DFT results

- ilmenite-type TiNiO$_{3}$, +3% uniaxial strain along [1-100]: HSE06 hybrid DFT (remark: not the ground state) magnetization M 0.4 Bohr magnetons per atom; vs measured: unstrained TiNiO3 (R-3): saturation moment per atom = 0.446 μB (in a saturating field, 1.5 K, pulsed-field magnetisation)
- intermetallic PtNi$_{2}$Al (I-4m2): DFT (PBEsol) magnetization M 0.1 Bohr magnetons per atom
- YCo$_{3}$B$_{2}$ (yttrium cobalt boride) (P6/mmm), on the lattice of ScCo3B2: WC (remark: doubtful) magnetization M 0.0 Bohr magnetons per atom
- Mn$_{5}$As (manganese arsenide) (Cmmm): LDA+SOC magnetization M 0.5 Bohr magnetons per atom
- FeIn$_{2}$Si (iron indium silicide) (P6$_{3}$/mmc): WC magnetization M 0.2 Bohr magnetons per atom
- SrIrFeB$_{2}$ (strontium iridium iron boride) (I-4m2): DFT-LDA magnetization M 0.1 Bohr magnetons per atom
- Mn$_{2}$As (manganese arsenide) (P4/nmm), +2% uniaxial strain along [100]: HSE06 hybrid DFT magnetization M 2.9 Bohr magnetons per atom
- NiGeO$_{3}$ (R-3): TASK magnetization M 0.4 Bohr magnetons per atom